DFT results

* Cu (Fm-3m), (110) surface, 7.6 Å film: PBEsol+D3(BJ) electronic DOS in a window of about ±0.2 eV centered on the Fermi energy 0.343 states/eV per atom
* monoclinic SnBiSbTe<sub>4</sub> (#12), neutral Bi vacancy (VBi), pure-element reservoirs, 42-atom supercell: DFT-LDA (remark: doubtful: it includes the strain energy of another functional's geometry) E<sub>f</sub> 2.30 eV
* MnSi2 (I4/mcm), (101) surface, 9.0 Å film: GGA-PBE (remark: doubtful) nearest-neighbor distance averaged over all atoms 2.348 Å, distance between the top and bottom atomic planes of the slab 7.642 Å, smallest interatomic separation 2.232 Å
* rhombohedral SbNiO<sub>3</sub> (#146), neutral Sb vacancy (VSb) (site 1 of 2), pure-element reservoirs, 40-atom supercell: GGA-PBE E<sub>f</sub> 2.12 eV
* monoclinic HfSi<sub>2</sub>N<sub>4</sub> (#6): HSE06@PBE calculated band-gap energy 3.60 eV
* rhombohedral GeBi<sub>2</sub>Te<sub>4</sub> (#160): rVV10 lowest ω<sub>opt</sub>(Γ) (< 0 if imaginary) 32.87 cm⁻¹
* tetragonal KFe<sub>2</sub>As<sub>2</sub> (#139), (101) surface plane, film thickness 3.6 Å: GGA-PBEsol (remark: doubtful: the k-mesh, or the interpolation on it, may be too coarse) maximum site-projected spin moment 2.042 μB
* CsRb3 (Fm-3m), (110) surface, 12.0 Å film: GGA-PBEsol electronic DOS in a window of about ±0.2 eV centered on the Fermi energy 0.947 states/eV per atom
* PtNiGeSi (P21), (100) surface, 4.9 Å film: PET-OMat-S (machine-learned potential) surface formation energy 0.63 J/m²
* InGa2Sb3 (I-4m2): PET-OMat-S (machine-learned potential) formation energy -0.12 eV per atom
* tetragonal Cd<sub>2</sub>SiGeAs<sub>4</sub> (#82): DFT-LDA (remark: doubtful: the gap is so narrow that the bands may be inverted) conduction-band effective mass 0.02 mₑ
* orthorhombic TaMo (#65), (010) surface plane, film thickness 6.9 Å: GGA-PBEsol nearest-neighbor distance averaged over all atoms 2.721 Å, distance between the top and bottom atomic planes of the slab 4.649 Å, smallest interatomic separation 2.705 Å
* monoclinic Sn<sub>2</sub>PtSSe<sub>5</sub> (#8), isolated sheet, 2-layer-thick film: HSE (remark: doubtful) ionization energy 6.46 eV
* TiNb2Mo5 (Cm), Ta substituting for Mo (next to 8 Mo, 5 Nb and 1 Ti), under -2.4% of biaxial strain in the (001) plane (on the ordered crystal's own axes), 5% Ta: GGA-PBE electronic DOS in a window of about ±0.4 eV centered on the Fermi energy 0.726 states/eV per atom
* β-germanium(IV) nitride (#176), (0001) surface plane, film thickness 6.2 Å: HSE06@PBE electron affinity (EA) 4.83 eV
* CuPt-ordered Ga<sub>0.5</sub>Al<sub>0.5</sub>As, neutral As vacancy (VAs) (next to 1 Al and 3 Ga), pure-element reservoirs, 64-atom supercell: r²SCAN (remark: doubtful: it includes the strain energy of another functional's geometry) E<sub>f</sub> 4.23 eV
* CoNiSi4 (P4/mmm): GGA-PBE electronic DOS in a window of about ±0.4 eV centered on the Fermi energy 0.192 states/eV per atom
* hexagonal ordered Sn<sub>0.5</sub>Ge<sub>0.5</sub> (#187), (0001) surface plane, film thickness: 14.4 Å, termination: H: PET-OMAD-S (machine-learned potential) surface formation energy with respect to the bulk and H<sub>2</sub> molecules 0.436 J/m²
* CaF2 (Fm-3m), (111) surface, 15.7 Å film: GGA-PBEsol nearest-neighbor distance averaged over all atoms 2.342 Å, distance between the top and bottom atomic planes of the slab 14.11 Å, smallest interatomic separation 2.333 Å
* monoclinic InAlS<sub>3</sub> (#8), isolated sheet, number of layers: 1: revPBE+D3(BJ) (remark: doubtful) electron affinity (EA) 5.02 eV
* tetragonal tungsten digermanide (#139), neutral W vacancy (VW), 48-atom supercell, W-rich conditions: GGA-PBEsol E<sub>f</sub> 1.27 eV
* Janus SnSSe (#156), isolated sheet, 4-layer-thick film: PBE+D3(BJ) (remark: doubtful) ionization energy 6.34 eV
* rhombohedral NbSTe (#160): LDA (VWN) electronic DOS in a window of about ±0.2 eV centered on the Fermi energy 1.050 states/eV per atom, avg. Fermi velocity v<sub>F</sub> 2.106 10⁵ m/s
* zinc-blende cadmium sulphide (#216): GGA-PBEsol formation energy -0.64 eV per atom; vs observed: formation enthalpy -148 kJ/mol (give or take 0.022, at 298 K, by oxide melt solution calorimetry)
* GeSc2Se2Te2 (Imm2), (010) surface, 8.6 Å film: optB88-vdW surface formation energy 0.43 J/m²
* monoclinic HfTiN<sub>2</sub>Cl<sub>2</sub> (#11), isolated sheet, number of layers: 1: revPBE electron affinity (EA) 5.26 eV
* trigonal SnPtS<sub>4</sub> (#164), Sb-on-S substitution (SbS) (next to 3 Pt), substituted fraction x = 1/16: r2SCAN+D3(BJ) calculated E<sub>gap</sub> (HOMO-LUMO) 0.000 eV
* monoclinic Hf<sub>2</sub>Zr<sub>3</sub>VN<sub>6</sub> (#5): GGA-PBE electronic DOS in a window of about ±0.4 eV centered on the Fermi energy 0.383 states/eV per atom
* trigonal ordered Al<sub>0.25</sub>Ga<sub>0.75</sub>N (#156), neutral N vacancy (VN) (site 3 of 4), periodic cell with 32 atoms: GGA-PBEsol (remark: doubtful) total magnetic moment per cell 0.188 μB, maximum site-projected spin moment 0.009 μB
* cubic PbSi<sub>3</sub>C<sub>4</sub> (#215): GFN1-xTB (tight binding) volume per atom 12.4 Å³ per atom
* trigonal PdAgCuIn (#156): GGA-PBE cell parameter a 3.026 Å, length of lattice vector c 8.627 Å, calculated density 9.529 g/cc, nearest-neighbor distance averaged over all atoms 2.735 Å, smallest interatomic separation 2.705 Å
* tetragonal TiVMnFe (#99), (110) surface plane, film thickness 4.1 Å: SevenNet-l3i5 (machine-learned potential) surface formation energy 2.24 J/m²